Simulation summary

| formula | space group | case | theory | remark | result | expt. |
|---|---|---|---|---|---|---|
| HfO$_{2}$ | Pca2$_{1}$ | - | DFT-PBEsol | - | elastic-constant Debye temperature T$_{D}$ 498.8 K | HfO2 (P21/c): Debye temperature 484 K (polycrystal, from elastic constants, from sonic-resonance elastic moduli) |
| Al$_{5}$Ga$_{3}$N$_{8}$ | C222 | -1.5% axial strain in the [100] direction | hybrid DFT (HSE06) | doubtful | hole effective mass (harmonic mean over directions) 0.543 m_0 | - |
| H$_{8}$N$_{2}$ClF | F$\bar{4}$3m | P = 5 GPa | DFT (r2SCAN) | - | conduction-band effective mass 0.44 m_0 | - |
| CI$_{2}$Se$_{4}$ | Pna2$_{1}$ | P = 4 GPa | HISS | - | calculated bandgap energy 2.4 eV | - |
| CrAu$_{5}$ | Cmmm | -3.6% axial strain in the [010] direction | TM | - | density of states N(E) averaged over approximately E$_{F}$ ± 0.2 eV 0.399 states/eV per atom; spin polarisation near the Fermi level 1.65 %; maximum local spin moment 3.685 μB | - |
| IrCu$_{3}$ | C2/m | - | SevenNet-0 (machine-learned potential) | - | volume per atom 13 Å³ per atom | - |
| K$_{4}$WO$_{5}$ | I4 | ε$_{biax}$ = +2% in the (110) plane | r2SCAN-L | - | calculated minimum direct band gap 3.297 eV | - |
| Ti2Co5NiAl4 | I4/mmm | - | DFT (r2SCAN) | - | volume per atom 12 Å³ per atom | - |
| Na$_{5}$H$_{4}$F | R$\bar{3}$m | ε$_{biax}$ = -1% in the (0001) plane | hybrid DFT (HSE06) | - | (0001) out-of-plane strain 0.388 % | - |
| Sc$_{6}$MnGeN | F$\bar{4}$3m | - | PET-OMat-S (machine-learned potential) | - | ΔE$_{f}$ -0.6 eV per atom | - |
| Cu$_{3}$Se$_{2}$ | R32 | ε$_{biax}$ = +1.2% in the (0001) plane | PET-OMAD-S (machine-learned potential) | - | total energy per atom referenced to zero strain 1.132 meV per atom; average of the two in-plane principal stresses (tension taken as positive) 0.993 GPa | - |
| SnZnSeTe | P2$_{1}$/m | - | rev-vdW-DF2 | - | calculated minimum direct band gap 0.798 eV | - |
| Be$_{3}$ZnS$_{2}$Te$_{2}$ | P3m1 | - | SevenNet-0 (machine-learned potential) | - | ΔE$_{f}$ -0.5 eV per atom | - |
| Mo$_{2}$AlN | P6$_{3}$/mmc | +2% (11$\bar{2}$0) biaxial strain, out-of-plane dimension fixed | DFT (r2SCAN) | - | mean nearest-neighbour (NN) spacing 2.336 Å; shortest N–neighbor distance in the first coordination shell 2.170 Å; distance from N to its farthest first-shell neighbor 2.190 Å | - |
| TaTiCo3Cu | R3m | +2.4% uniaxial strain along [0001], other dimensions held | optB88-vdW | - | density of states N(E) averaged over approximately E$_{F}$ ± 0.2 eV 1.363 states/eV per atom | - |
| Cu$_{2}$CdSnSeTe$_{3}$ | Cm | -1% axial strain in the [100] direction | DFT (r2SCAN) | - | distance from Te to its farthest first-shell neighbor 2.835 Å; average lateral strain 0.311 % | - |